Comparing methods with experiment: lattice constant c

YPt2B2C (I4/mmm): expt.: 10.71 Å | calculated: r²SCAN 10.8 Å
rhombohedral LaAlO3 (R-3c): expt.: 13.191 Å (trigonal) | calculated: PBE 13.19 Å; PBE0 13.07 Å; r²SCAN 13.1 Å
ErCuSi (P63/mmc): expt.: 7.299 Å (diffraction) | calculated: PBEsol 7.375 Å
EuZn2Sn2 (P4/nmm): expt.: 11.37 Å (X-ray diffraction) | calculated: PBE+U 11.34 Å; PBEsol 11.13 Å